Compound  Space group  Case  Functional  Remark  Result  expt.
Si8C3Ge5  Pm  P = 4 GPa  DFT-r2SCAN  -  distance from C to its farthest first-shell neighbor 2.134 Å; change in cell volume -3.784 %  -
PbGe3Si2N8  Pm  [010] axis strained uniaxially by -3.6%  PW91  doubtful  direction-averaged hole mass mh (harmonic mean) 2.822 m_e  -
Fe9PtPd2  Cmmm  -  DFT (LDA)  -  net spin moment 1.9 Bohr magnetons per atom  -
In2GaAlO6  P-6m2  -2.25% biaxial strain in the (0001) plane, other dimensions held  WC  -  CBM effective mass 0.25 m_e  -
Al2GaP3  Cc  -  DFT-PBE  -  distance from gallium to the closest atom in its first coordination shell 2.387 Å; distance from Ga to its farthest first-shell neighbor 2.390 Å  -
GaIn2Sb3  P3m1  -  DFT-PBEsol  -  incompressibility 45 GPa  -
AlCoNi  F-43m  (001)-plane biaxial strain: -2.25%, cell clamped out of plane  DFT-PBEsol  -  near-Fermi-level density of states (DOS, window half-width ≈ 0.2 eV) 1.506 states/eV per atom; mean Fermi velocity ⟨vF⟩ 1.625 10⁵ m/s; electron spin polarization in an energy window around EF -65.23 %; largest on-site spin moment 0.620 Bohr magnetons  -
Al2BiLaO6  R32  P = 7.5 GPa  DFT-PBEsol  -  calculated Eg 2.8 eV  -
GeWO5  I4mm  -  MACE-MPA-0 (machine-learned potential)  -  mean atomic volume 17 Å^3/atom  -
NbTaAg2O6  R3  P = 6 GPa  DFT-PBE  -  CBM effective mass 0.63 m_e  -
AlGaIn2Sb4  P-4m2  -  DFT-r2SCAN  -  G_Hill 27.43 GPa; E_VRH 69.22 GPa; second-order elastic constant C11 89.34 GPa; second-order elastic constant C12 19.56 GPa; second-order elastic constant C13 35.79 GPa  -
NbBiSr2O6  P4/mmm  -  DFT-PBEsol  -  near-Fermi-level density of states (DOS, window half-width ≈ 0.2 eV) 0.130 states/eV per atom  -
Zn5CdO6  Cm  (010)-plane biaxial strain: -4.5%, cell clamped out of plane  DFT-PBE  -  mean in-plane normal stress in the tension-positive convention -14.31 GPa  -
L12 scandium trialuminide  -  -  DFT-PBE  -  crystallographic density Dx 3.027 g/cm^3; mean distance to the closest neighbouring atom 2.901 Å; lattice parameter a 4.103 Å; avg. NN distance at the Al site (12 neighbors) 2.901 Å  density 3.032 g/cm³ (X-ray density), a = 4.1 Å (Cu3Au type)
MoWSe3Te  P3m1  [11-20] axis strained uniaxially by -2.25%  PBE0  -  calculated smallest direct gap 1.977 eV  -
CuSnO2  P4mm  -  PBE+D3(BJ)  -  near-Fermi-level density of states (DOS, window half-width ≈ 0.2 eV) 0.379 states/eV per atom; mean Fermi velocity ⟨vF⟩ 3.597 10⁵ m/s  -
zinc tin trioxide (ZnSnO3)  R-3  lattice parameters set to ZnGeO3 values  HSE06@PBE  -  calculated Eg 4.2 eV  unstrained ZnSnO3 (R-3): optical gap 3.7 eV (at an unstated temperature, by optical absorption)
trigonal elemental selenium  -  -  DFT (LDA)  doubtful: it relaxed to a cell whose proportions differ from the given one's by over 8%  calculated smallest direct gap 0.237 eV  smallest direct gap 1.95 eV (at an unstated temperature)
ReSr3H7  P6_3/mmc  [0001] axis strained uniaxially by +3%  DFT-PBEsol  -  lattice parameter a 5.389 Å; c-axis length 13.28 Å; crystallographic density Dx 4.535 g/cm^3; mean distance to the closest neighbouring atom 2.055 Å; distance from hydrogen to the closest atom in its first coordination shell 1.795 Å; distance from H to its farthest first-shell neighbor 2.466 Å  -
GeSi2O6  C222  -  DFT-PBEsol  -  calculated smallest direct gap 4.513 eV  -
Zr2HfN3  I4/mmm  -  MACE-MPA-0 (machine-learned potential)  -  lowest optical phonon frequency at Γ (imaginary shown as negative) 106.6 cm^-1  -
Hf3CN2  P-3m1  [0001] axis strained uniaxially by -2%  DFT-PBE  -  near-Fermi-level density of states (DOS, window half-width ≈ 0.2 eV) 0.258 states/eV per atom  -
Pt3Al  Pm-3m  -1.5% uniaxial strain along [110]  DFT-PBEsol  -  crystallographic density Dx 17.65 g/cm^3; mean distance to the closest neighbouring atom 2.695 Å; distance from aluminum to the closest atom in its first coordination shell 2.695 Å; distance from Al to its farthest first-shell neighbor 2.743 Å; mean strain normal to the load axis 0.454 %  unstrained Pt3Al (phase not stated): density 17.453 g/cm³ (X-ray)
Sn2Ag3Ni3  Pm  (001)-plane biaxial strain: +3.6%, cell clamped out of plane  PET-OMat-S (machine-learned potential)  -  strain energy 25.05 meV per atom; mean in-plane normal stress in the tension-positive convention 6.143 GPa  -